Formula, Symmetry, System, Theory, Remark, Result, experiment
beta-Al2TiO5, -, "As substituting for Al, site fraction 1/12", PBE0, -, computed largest Eg near the Fermi energy 3.467 eV; computed gap between the highest occupied and lowest unoccupied levels 3.467 eV, -
Mg2SiO4, "I41/amd, tetragonal", -, r2SCAN, -, computed largest Eg near the Fermi energy 5.981 eV; computed gap between the highest occupied and lowest unoccupied levels 5.981 eV, "Mg2SiO4 (forsterite, Pnma): band gap = 8.8 eV"
ordered Ga0.75Al0.25N, "R3m, rhombohedral", "C substituting for N (site 4 of 4), site fraction 1/16", PBEsol, -, computed largest Eg near the Fermi energy 1.789 eV; computed gap between the highest occupied and lowest unoccupied levels 0.000 eV, "Ga0.75Al0.25N (alloy, amorphous): optical gap = 4.1 eV (film, from transmission cutoff near 300 nm, UV-visible transmission)"
ordered Sc0.125In0.125Al0.75N, "C2/m, monoclinic", "P substituting for N (site 3 of 4), doped with 6.25% phosphorus", ωB97X, -, computed largest Eg near the Fermi energy 6.774 eV; computed gap between the highest occupied and lowest unoccupied levels 6.774 eV, -
ordered Ge0.125Si0.875, "P1, triclinic", -, M11, -, computed largest Eg near the Fermi energy 5.460 eV; computed gap between the highest occupied and lowest unoccupied levels 5.460 eV, -
ordered Cd0.2Zn0.8O, "I-4m2, tetragonal", "Ga substituting for Cd, site fraction 1/5", r2SCAN+rVV10, -, computed largest Eg near the Fermi energy 0.722 eV; computed gap between the highest occupied and lowest unoccupied levels 0.000 eV, -
α-PbO2-type SnO2, Pbcn, -, r2SCAN-L, -, computed largest Eg near the Fermi energy 1.690 eV; computed gap between the highest occupied and lowest unoccupied levels 1.690 eV, "SnO2 (Pbcn): band gap = 3.74 eV (film, optical transmission)"
ordered Cs1.5K0.5AuP, "Pm, monoclinic", -, r2SCAN0, -, computed largest Eg near the Fermi energy 2.155 eV; computed gap between the highest occupied and lowest unoccupied levels 2.155 eV, -
orthorhombic Sb2S3, -, "vanadium substituting for Sb (3-fold site), doped with 6.25% vanadium", HSE06, -, computed largest Eg near the Fermi energy 1.531 eV; computed gap between the highest occupied and lowest unoccupied levels 1.531 eV; total spin magnetic moment of the cell 2 μB; largest atomic spin magnetic moment 1.887 μB, "undoped Sb2S3 (antimonite, Pnma): band gap = 1.7 eV"
FrCdCl3, "Pm-3m, cubic", "neutral Cd self-interstitial, 40 atoms per supercell", r2SCAN+D3(BJ), -, computed largest Eg near the Fermi energy 2.444 eV; computed gap between the highest occupied and lowest unoccupied levels 0.000 eV, -
akimotoite (MgSiO3), R-3, "Br substituting for O, 2.38% Br", r2SCAN, doubtful: the cell isn't fully relaxed, computed largest Eg near the Fermi energy 3.972 eV; computed gap between the highest occupied and lowest unoccupied levels 1.642 eV, "undoped MgSiO3 (enstatite, Pbca): band gap = 8.8 eV (300 K, normal-incidence specular reflectance)"
Cu2CdGeTe4, I-42m, -, B1WC, doubtful, computed largest Eg near the Fermi energy 0.697 eV, -